Calculated properties

PuIn₃ in P4/mmm, tetragonal | SevenNet-0 (machine-learned potential) (remark: not the ground state) | formation energy per atom: -0.25 eV atom⁻¹
Ru₂Ge₃ in C2/c, monoclinic | r2SCAN | cell volume per atom: 17.0 Å³ per atom; vs observed: Ru2Ge3 (Pbcn): volume 14.68 Å³/atom (diffraction)